HSEsol run on chalcopyrite cadmium tin phosphide, +3% equibiaxial strain in (001), other strain components zero finished: calculated lowest direct band-gap energy E_dir = 0.729 eV; vs measured: unstrained CdSnP2 (chalcopyrite, I-42d): band gap = 1.16 eV
DFT-PBEsol run on Ba3SrNb2O9 (P63/mmc) finished: V/N = 16 A^3/atom; vs measured: volume = 16.33 Å³/atom (diffraction)
DFT (r2SCAN) run on pseudobrookite Ga2TiO5 finished: m_e* = 1.53 m_e
DFT (r2SCAN) run on CoFe7 (Fm-3m, #225) finished: magnetic moment per atom = 2.7 μB/atom
hybrid DFT (HSE06) run on LiIBr2 (R-3m, #166) finished: ΔE_f = -0.9 eV/atom
MACE-MPA-0 (machine-learned potential) run on Ti2HfIr2CoAl2 (P-4m2, #115) (remark: without LO-TO splitting) finished: highest-frequency Γ mode without LO–TO splitting = 353 cm⁻¹
hybrid DFT (HSE06) run on Zr3GeAs (Cmcm, #63) finished: Debye temperature from elastic constants = 314.8 K
DFT (r2SCAN) run on GdSc2ZnN (P4/mmm, #123) finished: calculated E_g = 0.0 eV